r2SCAN predicts that Pt5Ga3 [No. 55] (ε_[001] = -1%, uniaxial) has a cell volume per atom of 15 Å³ per atom. In experiments on unstrained Pt5Ga3 (Cmmm), the volume is 14.74 Å³/atom (diffraction).

PBEsol gives HfNbSi2C4 [P3m1] a cell volume per atom of 13 Å³ per atom.

MACE-MPA-0 (machine-learned potential) gives Pt3Pd2Cu [No. 164] (at 3 GPa) a cell volume per atom of 15 Å³ per atom.

PET-MAD-S 1.6+D3(BJ) (machine-learned potential) predicts that Hg3Bi2S2Cl8 [No. 12] (+1.6% biaxial strain parallel to (100)) has a cell volume per atom of 27 Å³ per atom. Experiment gives unstrained Hg3Bi2S2Cl8 (C2/m) a volume of 26.40 Å³/atom (293 K, diffraction).

SevenNet-l3i5 (machine-learned potential) predicts that Li3MgPd4Zn4 [No. 8] has a cell volume per atom of 15 Å³ per atom.

LDA gives PbH3BCl5NSi [No. 11] a cell volume per atom of 19 Å³ per atom.

PBEsol predicts that Zr2Mn6B [No. 225] (ferromagnetic alignment) has a cell volume per atom of 13 Å³ per atom.

LDA gives CsGaSe2 [Immm] (at 8 GPa) a cell volume per atom of 25 Å³ per atom.

PBEsol predicts that Pd3Ni3Ag2AuSn6 [No. 146] (-1% biaxial strain parallel to (10-10)) has a cell volume per atom of 18 Å³ per atom.

r2SCAN+D4 predicts that wurtzite InAs [No. 186] (ε_[0001] = +3%, uniaxial) has a cell volume per atom of 29 Å³ per atom. Experiment gives unstrained InAs (F-43m) a volume of 27.79 Å³/atom (diffraction).

BEEF-vdW gives Pt5Si3 [No. 55] a cell volume per atom of 16 Å³ per atom.

HSE06 gives RbNCO [No. 160] a cell volume per atom of 24 Å³ per atom.

r2SCAN gives BaCdCu4O6 [No. 25] a cell volume per atom of 13 Å³ per atom.

MACE-MPA-0 (machine-learned potential) gives Hf2TiSiO8 [No. 35] a cell volume per atom of 11 Å³ per atom.

PET-OMat-S (machine-learned potential) gives NiPd7Al8 [No. 8] a cell volume per atom of 15 Å³ per atom.

r2SCAN+D3(BJ) gives tetradymite-type Bi2Te2Se [R-3m] (-0.75% uniaxial strain along [1-100]) a cell volume per atom of 33 Å³ per atom.

PET-MAD-S 1.6 (machine-learned potential) predicts that WTiCSi [No. 160] has a cell volume per atom of 13 Å³ per atom.

r2SCAN predicts that KHTeO3 [No. 2] has a cell volume per atom of 16 Å³ per atom.

PET-OMat-S (machine-learned potential) predicts that NbCo4Pt [No. 216] (+1.5% biaxial strain parallel to (001)) has a cell volume per atom of 13 Å³ per atom.

r2SCAN gives HgB2GeO6 [No. 148] a cell volume per atom of 10 Å³ per atom.

HSE06 predicts that Cd2ZnSb2 [No. 156] has a cell volume per atom of 26 Å³ per atom.

B3LYP gives GeBi2S2Te2 [No. 25] (at 0.5 GPa) a cell volume per atom of 33 Å³ per atom.

r2SCAN predicts that ZnMn2TiO6 [No. 146] (-0.75% biaxial strain parallel to (0001)) has a cell volume per atom of 10 Å³ per atom.

r2SCAN gives La3Te4 [I-43d] a cell volume per atom of 33 Å³ per atom. In experiments on it, the volume is 31.88 Å³/atom (diffraction).

rev-vdW-DF2 gives VMoS2Se2 [C2/m] a cell volume per atom of 19 Å³ per atom.

r2SCAN gives NbMo [No. 221] (ε_[110] = -3%, uniaxial) a cell volume per atom of 17 Å³ per atom.

PET-OMat-S (machine-learned potential) predicts that Au5Ag4Sb [P3m1] (at 4 GPa) has a cell volume per atom of 20 Å³ per atom.

HSE06+D3 gives C4H20B4Cl2N2O6 [P-1] a cell volume per atom of 9 Å³ per atom.

HSE06+D3 gives ordered Sn0.5Si0.5S0.5Se1.5 [No. 11] a cell volume per atom of 24 Å³ per atom.

vdW-DF3-opt2 gives ordered Ge0.125Si0.875 [No. 166] (+0.8% biaxial strain parallel to (0001)) a cell volume per atom of 23 Å³ per atom.

r2SCAN+rVV10 gives TaZnPd6 [No. 187] a cell volume per atom of 15 Å³ per atom.

PET-OMat-S (machine-learned potential) gives La2Fe2SiGe3 [P1] a cell volume per atom of 19 Å³ per atom.